[DFT-PBEsol] alpha-titanium, biaxial ε_∥ = -1.6%, (0001) plane: ab-plane ρ × λ = 12.98 10⁻¹⁶ Ω m², (ρλ)_c = 9.512 10⁻¹⁶ Ω m², E_strained − E_unstrained = 5.418 meV atom⁻¹, average in-plane stress (σ_xx + σ_yy)/2 (tensile > 0) = -3.289 GPa
[DFT-PBE] rock salt calcium monoselenide (space group Fm-3m, #225), biaxial ε_∥ = -1%, (001) plane: theoretical lowest direct band-gap energy E_dir = 2.967 eV [measured: unstrained CaSe (Fm-3m): smallest direct gap = 4.9 eV]
[DFT-PBEsol] orthorhombic Si2P2O (space group Cmc21, #36): static dielectric constant ε_0 = 10.5
[DFT-PBEsol] AlB2-type ZrB2 (space group P6/mmm), +0.8% uniaxial strain along [11-20]: DOS within ~0.2 eV of E_F = 0.099 states/eV per atom, ħω_p (directional average) = 4.361 eV, ⟨ρλ⟩ (orientational average) = 23.53 10⁻¹⁶ Ω m², E_strained − E_unstrained = 1.104 meV atom⁻¹, σ_uniaxial (tensile > 0) = 4.335 GPa
[DFT-PBEsol] A15 V3Si (space group Pm-3n) (remark: without LO-TO splitting): maximum zone-center phonon frequency (no LO-TO splitting) = 352 1/cm
[DFT-PBEsol] LaVBN (space group P4/nmm), on the lattice of LaNiBN: DOS within ~0.2 eV of E_F = 0.659 states/eV per atom
[PET-OMat-S (machine-learned potential)] cubic Mo3Ni intermetallic (space group Pm-3m, #221): shear modulus (VRH average) = 46.26 GPa, isotropic Young's modulus in the Voigt–Reuss–Hill (VRH) scheme = 129.6 GPa, elastic stiffness coefficient c11 = 228.3 GPa, elastic stiffness coefficient c12 = 214.0 GPa, elastic stiffness coefficient c44 = 122.0 GPa, Poisson's ratio (Voigt–Reuss–Hill average) = 0.401
[DFT-PBEsol] tetragonal ordered Sc0.5In0.5N (space group P4/mmm, #123), +5.4% shear deformation between [001] and [110]: longitudinal wave velocity of the polycrystalline aggregate = 7.356 km s⁻¹, polycrystalline shear wave velocity = 4.281 km s⁻¹, Debye temperature from elastic wave velocities = 619.9 K
[DFT-PBEsol] trigonal ordered MgS0.5Se0.5 (space group P3m1, #156): density ρ = 2.731 g/cc, avg. NN distance r_NN = 2.478 Å, unit-cell parameter a = 4.119 Å, lattice constant c = 6.606 Å, average Mg-site bond length (4 nearest neighbors) = 2.509 Å
[PET-MAD-S 1.6 (machine-learned potential)] hexagonal KZnSb (potassium zinc antimonide) (space group P-6m2, #187): mean atomic volume = 31.3 Å3/atom [measured: KZnSb (P63/mmc): volume = 31.24 Å³/atom (diffraction)]
[DFT (LDA)] rhombohedral ordered Sc0.5Al0.5N (space group R-3m, #166), biaxial ε_∥ = +0.8%, (0001) plane: electron effective mass m* = 0.36 m₀
[DFT-r2SCAN] hexagonal TaVN2 (tantalum vanadium nitride) (space group P-6m2, #187): ⟨ρλ⟩ (orientational average) = 23.46 10⁻¹⁶ Ω m², ab-plane ρ × λ = 26.15 10⁻¹⁶ Ω m², (ρλ)_c = 19.46 10⁻¹⁶ Ω m², Poisson's ratio (Voigt–Reuss–Hill average) = 0.240, longitudinal wave velocity of the polycrystalline aggregate = 7.489 km s⁻¹, polycrystalline shear wave velocity = 4.380 km s⁻¹
[DFT-PBEsol] cubic Ag3Pt intermetallic (space group Pm-3m, #221): mean atomic volume = 16.1 Å3/atom
[DFT (LDA)] MgZnSSe (space group P3m1): hole effective mass (harmonic mean over directions) = 0.487 m₀
[DFT-r2SCAN] trigonal La2Te2S (space group P-3m1, #164): heat of formation = -1.89 eV per atom
[DFT-PBE] trigonal Ti2Mo intermetallic (space group P-3m1, #164): mean atomic volume = 16.3 Å3/atom
[DFT-PBEsol] cubic ordered K0.75Li0.25F (space group Pm-3m, #221): density ρ = 2.466 g/cc, avg. NN distance r_NN = 2.564 Å, unit-cell parameter a = 5.128 Å, mean Li–neighbor distance (6 nearest neighbors) = 2.564 Å, mean K–neighbor distance (6 nearest neighbors) = 2.564 Å
[PET-OMat-S+D3(BJ) (machine-learned potential)] orthorhombic LiC (lithium carbide) (space group Immm, #71), P = 8 GPa: mean atomic volume = 9.7 Å3/atom [measured: LiC (Immm) at ambient pressure: volume = 11.99 Å³/atom (diffraction)]
[GFN1-xTB (tight binding)] InAl2P2As (space group I-4m2) (remark: without LO-TO splitting): maximum zone-center phonon frequency (no LO-TO splitting) = 389 1/cm
[DFT (LDA)] AlB2-type titanium diboride, P = 2.5 GPa: DOS within ~0.2 eV of E_F = 0.122 states/eV per atom
[DFT-PBEsol] L12 NbZn3 (space group Pm-3m): DOS within ~0.2 eV of E_F = 0.343 states/eV per atom, average band velocity magnitude at E_F = 5.508 10⁵ m/s, shear modulus (VRH average) = 80.89 GPa, isotropic Young's modulus in the Voigt–Reuss–Hill (VRH) scheme = 203.3 GPa, elastic stiffness coefficient c11 = 217.2 GPa, elastic stiffness coefficient c12 = 100.2 GPa
[DFT-PBEsol] In4As3N (space group P-43m): density ρ = 5.918 g/cc, avg. NN distance r_NN = 2.386 Å, unit-cell parameter a = 5.808 Å, mean As–neighbor distance (4 nearest neighbors) = 2.616 Å, mean N–neighbor distance (4 nearest neighbors) = 2.248 Å
[DFT-r2SCAN] hexagonal HfAl2 intermetallic (space group P6/mmm, #191) (remark: doubtful): DOS within ~0.2 eV of E_F = 0.418 states/eV per atom
[DFT-r2SCAN] Ruddlesden-Popper Sr2TiO4 (space group I4/mmm): mean atomic volume = 13.7 Å3/atom [measured: volume = 13.58 Å³/atom (diffraction)]